compound	space group	case	theory	theoretical band gap [eV]	lab value
GeSi7C8	P-4m2	on the lattice of SnSi7C8	HSE06	2.22	-
triclinic CuAg3Si2Se6	P1	0.5 GPa	HSE06	1.59	-
tetragonal Cs2MoOCl5	I4mm	-	SCAN0	4.05	-
Al2AsP	R3m	-	HSE06	2.03	-
orthorhombic In4SOTe4	Imm2	-	HISS	1.56	-
monoclinic ordered CsK0.5Rb0.5PtC2	Cm	-2% biaxial strain parallel to (010)	SCAN0	2.44	-
monoclinic ordered PbSe0.8Te0.2	C2/m	+1.5% strain applied along the [001] axis	PBEsol	0.17	-
tetragonal Cu4TiSe4	I-42m	-	HISS+SOC	2.28	Cu4TiSe4 (cubic, sulvanite-related 2x2x2 superstructure, F-43c): band gap = 1.15 eV (film, spectroscopic ellipsometry)
monoclinic ordered SrSi0.5Ge0.5O3	P21	-	evGW0@r2SCAN	6.91	-
trigonal Sr3Ti2ZrO9	P-3m1	-2.4% biaxial strain parallel to (0001)	evGW@r2SCAN	4.77	-
orthorhombic TaZrMo2P4	Pmm2	-	HSE06	0.00	-
BaSrGe2O6	Fm-3m	-	HSE12	2.17	-